Calculations on trigonal HfZr3Ti3Sn (P3m1) with r2SCAN yield a density of states within about 0.4 eV of the Fermi level of 1.029 states/eV per atom.
With PBEsol+DMFT, we obtain for tetragonal Mn4CoAl5 (P4/mmm) a largest lasting moment of a d shell in the paramagnet of 2.275 μB and a largest instantaneous moment of a d shell of 2.771 μB.
With r2SCAN+rVV10, we obtain for orthorhombic MnGeO2 (Cmc2_1) a formation energy of -1.54 eV/atom.
With SevenNet-l3i5 (machine-learned potential), we obtain for orthorhombic FeTl5Cd (Ama2) (remark: doubtful: it relaxed to a cell whose proportions differ from the given one's by over 8%) a formation energy of 0.25 eV/atom.
With r2SCAN, we obtain for orthorhombic RuNiCu5Al (Pmm2) (pressure: 4 GPa) a calculated band gap of 0.00 eV.
With PBEsol, we obtain for monoclinic Na2AuCoO4 (Pm) (+2% biaxial strain parallel to (100)) a lattice constant a of 3.659 Å, a lattice constant b of 5.641 Å, a lattice constant c of 5.900 Å, a density of 5.248 g/cm³, a mean distance to the nearest neighbour of 1.991 Å and a shortest distance from Na to its first shell of neighbours of 2.366 Å.
With WC, we obtain for tetragonal Rh2MnIn (P4/mmm) (parallel magnetic moments) a volume of 15.0 Å³/atom.
Calculations on orthorhombic YTaBi2O8 (Cmm2) with PBEsol yield a volume of 14.1 Å³/atom.
Calculations on orthorhombic AgSbS2 (Pnma) (-0.5% biaxial strain parallel to (010)) with PBEsol yield a volume of 22.5 Å³/atom. In experiments on unstrained AgSbS2 (C2/c), the volume is 23.17 Å³/atom (diffraction).
With PBEsol, we obtain for orthorhombic PbHg2Zn3Se6 (Pmm2) an onset of strong absorption (10 per μm) of 1.680 eV, a reflectance at 589 nm of 33.59 %, a refractive index at 589 nm of 3.415, an extinction coefficient at 589 nm of 1.038, a refractive index at 193 nm of 1.811 and an extinction coefficient at 193 nm of 1.838.
With MACE-MPA-0 (machine-learned potential), we obtain for monoclinic Zr2TiNbSi4 (Pm) a formation energy of -0.80 eV/atom.
Calculations on tetragonal In4Al2Sb3As3 (P-4m2) with r2SCAN yield a bulk modulus of 54 GPa.
Calculations on monoclinic Ga4TeSe3 (Cm) ([010] axis strained uniaxially by +1.6%) with r2SCAN+D3(BJ) yield a longest distance from Te to its first shell of neighbours of 2.638 Å and a mean transverse strain of -0.414 %.
Calculations on Cr2Cu3Ge (P63/mmc) with OFR2 (remark: not the ground state) yield a net magnetic moment of 1.27 μB/atom.
With PBEsol, we obtain for tetragonal Mg2GeO4 (I-42d) (constrained to the Mg2SiO4 lattice) (remark: doubtful) a mean distance to the nearest neighbour of 1.830 Å and a mean distance from the Ge site to its 4 nearest neighbours of 1.769 Å.
With PBEsol, we obtain for tetragonal Ag2AlGaS4 (I-42m) a calculated band gap of 0.98 eV.
Calculations on RhTeBr (P3m1) with r2SCAN+rVV10 yield a lattice constant a of 3.740 Å, a lattice constant c of 6.243 Å, a density of 6.816 g/cm³ and a mean distance to the nearest neighbour of 2.604 Å.
With PET-OMat-S (machine-learned potential), we obtain for TaPd6Zn (P4/mmm) (at 9 GPa) a volume of 14.6 Å³/atom.
Calculations on monoclinic GeH3BCl5NSi (P2_1/m) (pressure: 2 GPa) with HSE06+D3 yield a calculated smallest direct gap of 6.359 eV.
With TM, we obtain for cubic ZrRuFeAl (F-43m) a formation energy of -0.45 eV/atom.
Calculations on tetragonal ScIrFeB2 (I-4m2) with HSE06 yield a transverse speed of sound in a polycrystal of 3.836 km/s and an elastic Debye temperature of 561.2 K.
Calculations on trigonal RbAlBiH (P3m1) with PBEsol (remark: doubtful) yield a mean electronic relative permittivity of 11.32 and a long-wavelength refractive index (mean over directions) of 3.365.
With WC, we obtain for Lu (P63/mmc) a calculated band gap of 0.00 eV. Experimentally, it has a band gap of 0 eV (a metal, no gap).
Calculations on orthorhombic Ag2SiSeTe2 (Cmc2_1) with TPSS yield a mean electron effective mass of 0.10 m_e.
Calculations on tetragonal CsRbK2Sr4Bi4 (I4mm) (+1.6% biaxial strain parallel to (001)) with r2SCAN yield a strain normal to the (001) plane of -1.462 %.
With r2SCAN, we obtain for cubic Fe3Si (Fm-3m) a volume of 11.1 Å³/atom. Measurements on it find a volume of 11.34 Å³/atom (diffraction).
With PBEsol, we obtain for rhombohedral UAu2Sn (R-3m) ([1-100] axis strained uniaxially by +2.25%) a net magnetic moment of 0.00 μB/atom.
With r2SCAN, we obtain for PdTa2Te5Se (Cm) a density of states within about 0.2 eV of the Fermi level of 0.204 states/eV per atom.
Calculations on MgZnSSe (R3m) (+2% biaxial strain in the (10-10) plane) with PBEsol yield a calculated smallest direct gap of 1.647 eV.
With r2SCAN, we obtain for tetragonal Pt4Cd3Al (I4/mmm) (remark: doubtful) a lattice constant c of 15.05 Å.
With PBEsol, we obtain for Na2BrI (P4/mmm) (P2/m order with 67% unlike pairs) a volume of 29.5 Å³/atom.
Calculations on AgCuAl (Imma) (on the lattice of PtCuAl) with WC yield a density of states within about 0.2 eV of the Fermi level of 0.209 states/eV per atom.